First-principles data

| formula | space group | system | method | remark | result | measured |
|---|---|---|---|---|---|---|
| hexagonal La2O3 | P-3m1 | - | PBE0 | - | calculated band gap 6.10 eV | band gap 6.0 eV |
| KSnPBr2 | P-6m2 | - | DFT-PBEsol | - | volume 31.7 Å³/atom | - |
| CdAgCu | Imma | -2% biaxial strain in the (010) plane | DFT-PBEsol | - | volume 16.1 Å³/atom | - |
| CaCdPCl | Pmm2 | - | PET-OMat-S (machine-learned potential) | - | formation energy -1.05 eV/atom | - |
| La2ScAlO6 | R-3 | -0.8% biaxial strain in the (0001) plane | DFT-PBEsol | - | strain normal to the (0001) plane 0.572 % | - |
| Ca3SO6 | Cmcm | at 2 GPa | HSE06@PBE | - | calculated band gap 3.60 eV | - |
| MgY4ScRh2 | R-3m | - | PET-OMat-S (machine-learned potential) | - | elastic constant C44 20.46 GPa; Poisson's ratio (Hill average) 0.380; longitudinal speed of sound in a polycrystal 3.856 km/s; transverse speed of sound in a polycrystal 1.697 km/s; elastic Debye temperature 199.8 K | - |
| HfTiVN3 | P3m1 | on the lattice of HfTiNbN3 | DFT (r2SCAN) | - | density of states within about 0.2 eV of the Fermi level 0.494 states/eV per atom | - |
| BiO2 | P42/mnm | started as rutile | WC | doubtful: it includes the strain energy of another functional's geometry | energy relative to the fluorite structure -58.82 meV/atom | - |
| Ba2FeTaO6 | P4/mmm | - | PBE+U | - | density of states within about 0.2 eV of the Fermi level 0.027 states/eV per atom; spin polarisation near the Fermi level 46.88 %; largest spin moment on one atom 4.210 μB | - |
| Co2CS | Pmn21 | -0.5% biaxial strain in the (010) plane | DFT (LDA) | - | calculated band gap 0.00 eV | - |
| Sc2GaAl2Sb5 | Cm | Cm order with 50% unlike pairs | DFT-PBEsol | - | hole mass (harmonic mean over directions) 0.375 m_e; energy relative to the Imm2 order 2.725 meV/atom | - |
| WMoGeSi3 | P4mm | -2% biaxial strain in the (001) plane | DFT-PBE | - | density of states within about 0.2 eV of the Fermi level 0.135 states/eV per atom | - |
| B2NP | C2/m | - | rev-vdW-DF2 | - | lowest optical phonon at the zone centre (negative if imaginary) 43.53 cm⁻¹ | - |
| FeSb | Cmcm | -0.5% biaxial strain in the (001) plane | PET-OMat-S (machine-learned potential) | - | volume 17.3 Å³/atom | - |
| CsCl-type VMn | - | - | DFT (LDA) | - | bulk modulus 282 GPa | - |
| Sr2SnPbO6 | I4/m | - | SevenNet-0 (machine-learned potential) | without LO-TO splitting | highest zone-center phonon frequency 657 cm-1 | - |
| NaYGe2O6 | P4/mmm | at 4 GPa | PET-OMAD-S (machine-learned potential) | - | volume 10.2 Å³/atom | - |
| Pt2ZnCoO4 | P2/m | -3% biaxial strain in the (100) plane | DFT-PBEsol | - | lattice constant a 5.134 Å; lattice constant b 2.741 Å; lattice constant c 6.051 Å; density 11.62 g/cm³; mean distance to the nearest neighbour 1.899 Å; shortest distance from Co to its first shell of neighbours 1.862 Å | - |
| Sn2CGe | P-4m2 | - | DFT-PBEsol | - | density of states within about 0.2 eV of the Fermi level 0.180 states/eV per atom; mean Fermi velocity 3.767 10⁵ m/s | - |
| Ba2TiRuO6 | P4/mmm | - | hybrid DFT (HSE06) | doubtful | largest spin moment on one atom 1.129 μB | - |
| CoPtNi2Si4 | Pm | +2.4% biaxial strain in the (001) plane | DFT (r2SCAN) | - | density of states within about 0.2 eV of the Fermi level 0.277 states/eV per atom; energy relative to the unstrained cell 14.54 meV/atom; mean in-plane stress, positive in tension 7.376 GPa | - |
| α-Cr2O3 | - | - | BLYP | - | volume 10.1 Å³/atom | volume 9.64 Å³/atom (298 K, diffraction) |
| GaAlAsSb | P3m1 | - | PET-MAD-S 1.6 (machine-learned potential) | - | bulk modulus 56 GPa | - |
| ScInN2 | P-6m2 | +3.6% uniaxial strain along [0001], other dimensions held | DFT-PBEsol | - | energy relative to the unstrained cell 11.81 meV/atom; uniaxial stress, positive in tension 7.275 GPa | - |
| ZnCdTe2 | P-4m2 | - | r2SCAN+D3(BJ) | - | formation energy -0.52 eV/atom | - |
| TiCrC2 | P4/mmm | on the lattice of TiNbC2 | WC | - | density of states within about 0.2 eV of the Fermi level 0.662 states/eV per atom; mean Fermi velocity 2.449 10⁵ m/s; spin polarisation near the Fermi level 61.91 %; largest spin moment on one atom 1.667 μB | - |
| GeSi3C3Sn | P3m1 | - | rev-vdW-DF2 | - | formation energy -0.01 eV/atom | - |
| CoFeC4 | R-3m | - | DFT-PBEsol | - | formation energy 1.57 eV/atom | - |
| Ta2WRu9 | P4/mmm | - | DFT-PBEsol | - | density of states within about 0.4 eV of the Fermi level 1.011 states/eV per atom | - |
| GeO | - | 2D form | GLLB-SC | doubtful | hole mass (harmonic mean over directions) 1.743 m_e | - |
| HfZrW2Mo2 | Imm2 | - | DFT (r2SCAN) | - | density of states within about 0.2 eV of the Fermi level 0.447 states/eV per atom | - |